Simulation summary

Formula, Symmetry, Case, Functional, Remark, Result, expt.
rhombohedral SrBi2Al2O7, "R32, no. 155", "Si substituting for Al (Si_Al), 1 in 8", SevenNet-l3i5 (machine-learned potential), -, substitutional energy -0.21 eV, -
tetragonal CaCu2Al2, "I4/mmm, no. 139", "neutral Al vacancy (V_Al) (4-fold site), 30-atom cell", HISS, -, electronic density of states near the Fermi level (within about 0.4 eV) 0.384 states/eV per atom, -
cubic TiPtCuAl, "F-43m, no. 216", "neutral H interstitial defect (H_i), 32-atom cell", GGA-PBEsol, -, electronic density of states near the Fermi level (within about 0.4 eV) 0.364 states/eV per atom, -
Pd5Te, C2/m, -, GGA-PBEsol, "doubtful: the average over energy may be far from the value at the Fermi level itself, and can even change the other way", electronic density of states near the Fermi level (within about 0.4 eV) 0.797 states/eV per atom, -
orthorhombic SrAsF, "Cmcm, no. 63", -, r²SCAN, -, volume per atom 20.7 Å³/atom, -
Pt2Zn4AlSi, -, "(11-20) film, about 10 Å thick (on the ordered crystal's own axes), with Rh for the outermost Pt", r²SCAN, -, electronic density of states near the Fermi level (within about 0.2 eV) 0.335 states/eV per atom, -
tetragonal Fe2PtPdSi2, "P4mm, no. 99", "Zn substituting for Fe (Zn_Fe), 1 in 8", PET-OMat-S (machine-learned potential), -, substitutional energy 0.66 eV, -
orthorhombic Mo2C, "Pnnm, no. 58", -, GGA-PBEsol, "doubtful: the average over energy may be far from the value at the Fermi level itself, and can even change the other way", electronic density of states near the Fermi level (within about 0.4 eV) 0.579 states/eV per atom, -
Ca3Mg2Al7, -, "(100) film, about 14 Å thick (on the ordered crystal's own axes), with Cd for the outermost Al", LDA, doubtful: a label or description may not fit the structure that was computed, work function φ 3.57 eV, -
tetragonal Ba2MgS2I2, "I4/mmm, no. 139", -, HSE, -, bulk modulus B0 32 GPa, -
monoclinic SrCuTaS4(110) surface, "P21/m, no. 11", 9.2 Å film, GGA-PBEsol, -, surface formation energy 0.34 J/m^2, -
tetragonal YSc2In2N5(110) surface, "I4/mmm, no. 139", 7.0 Å film, vdW-DF3-opt2, -, VBM depth below vacuum 4.06 eV, -
tetragonal W2Mo5, "I4/mmm, no. 139", -, PET-MAD-S 1.6 (machine-learned potential), -, bulk modulus B0 198 GPa, -
tetragonal AuCu5Ga2, "I4/mmm, no. 139", "neutral Ga on the Cu site (Ga_Cu) (next to 8 Cu and 4 Ga), 32-atom cell", r²SCAN, -, electronic density of states near the Fermi level (within about 0.4 eV) 0.282 states/eV per atom, -
MoAl5, R-3c, -, rev-vdW-DF2, -, electronic density of states near the Fermi level (within about 0.4 eV) 0.260 states/eV per atom, -
rhombohedral BaCN2, -, "B substituting for C (B_C), 1 in 12", GGA-PBEsol, -, calculated largest energy gap near the Fermi level 2.108 eV; calculated HOMO-LUMO energy gap ΔEHL 0.115 eV, -
D024 TiPt3, -, "Cu substituting for Ti (Cu_Ti) (site 2 of 2), 1 in 8", GGA-PBEsol, -, substitutional energy 2.71 eV, -
Hf6ZnSn2, -, "thin (10-10)-oriented layer, about 13 Å thick (on the ordered crystal's own axes)", LDA, -, work function φ 4.29 eV, -
hexagonal Ba4SrInAl5, "P-6m2, no. 187", "Y substituting for Ba (Y_Ba) (14-fold site), 1 in 12", optB88-vdW, doubtful: it includes the strain energy of another functional's geometry, substitutional energy 0.05 eV, -
Cd2ZnSe3, P3m1, "(11-20) surface, 8.4 Å film", HISS, -, calculated band-gap energy 2.75 eV, "bulk Cd2ZnSe3 (alloy, P63mc): band gap 1.99 eV (295 K, photoluminescence)"
Sr2UNiO6, Fm-3m, -, PET-OMat-S (machine-learned potential), -, volume per atom 14.1 Å³/atom, -
monoclinic Mg3Cd3S5Se, "Pm, no. 6", "neutral Mg vacancy (V_Mg) (site 1 of 3), 24-atom cell", PBEsol+D3(BJ), "doubtful: the moment doesn't fit the electron count, so bands are partly filled on this k-mesh", M_tot per cell 1.5 μB; maximum local spin moment 0.296 μB, -
Pd2Au6Al, -, "thin (100)-oriented layer, about 14 Å thick (on the ordered crystal's own axes), with Pt for the outermost Au", GGA-PBEsol, -, electronic density of states near the Fermi level (within about 0.2 eV) 0.419 states/eV per atom, -
tetragonal TiPt(110) surface, "P4/mmm, no. 123", 13.8 Å film, r2SCAN+SOC, -, calculated band-gap energy 0.00 eV, -